[PBE] ilmenite-type MnSnO3: unit-cell parameter a = 5.419 Å, c lattice constant = 14.65 Å, crystal density = 5.926 g/cm^3, average distance from each atom to its closest neighbor = 2.086 Å, minimum distance from Sn to its nearest neighbors = 2.077 Å, d_max from Sn to its first coordination shell = 2.158 Å; vs expt.: a = 5.359, c = 14.505 Å (diffraction)
[PBEsol] CsGeI3 (R3m), -1% biaxial strain in the (11-20) plane: calculated minimum direct band gap = 0.693 eV; vs expt.: unstrained CsGeI3 (R3m): band gap 1.51 eV (20 K, band-edge photoluminescence peak)
[HSE06] RbOs2O6 (Fd-3m, cubic): calculated energy band gap = 0.00 eV; vs expt.: band gap 0 eV (a metal, no gap)
[PBE] θ-Al2O3, biaxially strained by +3% in the (001) plane: directionally averaged hole effective mass (harmonic mean) = 5.491 m_e, mean in-plane normal stress in the tension-positive convention = 11.24 GPa